rVV10 predicts that Pb2CdO2Cl2 (C2/m) has a volume per atom of 22.1 Å^3/atom.
GGA-PBEsol predicts that BaPtS6 (P-1) has a volume per atom of 28.4 Å^3/atom.
GGA-PBEsol predicts that Ga6PSb5 (P3m1) has a volume per atom of 27.1 Å^3/atom.
HSE predicts that Cr3IrN (Pm-3m) has a volume per atom of 10.6 Å^3/atom.
HSE predicts that NiCoO2 (R-3m) (+1.2% biaxial strain in the (0001) plane) has a volume per atom of 9.6 Å^3/atom.
GGA-PBEsol gives In4SbPBi2 (I-4) (+3% (001) biaxial strain) a volume per atom of 34.3 Å^3/atom.
PET-OMAD-S (machine-learned potential) gives La4Mg3Ga (R-3m) (at 3 GPa) a volume per atom of 26.6 Å^3/atom.
r²SCAN gives In4Al2N5Sb (P3m1) a volume per atom of 16.4 Å^3/atom.
PET-OMat-S (machine-learned potential) predicts that Sr3CuAg2As3 (R32) has a volume per atom of 24.9 Å^3/atom.
GGA-PBEsol predicts that Hf4AlC2Se (P-6m2) has a volume per atom of 15.9 Å^3/atom.
r2SCAN+D3(BJ) gives TiIrAuCu (Pmmm) a volume per atom of 14.3 Å^3/atom.
MACE-MPA-0 (machine-learned potential) predicts that orthorhombic gallium(III) selenide (Imm2) has a volume per atom of 26.3 Å^3/atom. In experiments on Ga2Se3 (Cc), the volume is 24.56 Å³/atom (diffraction).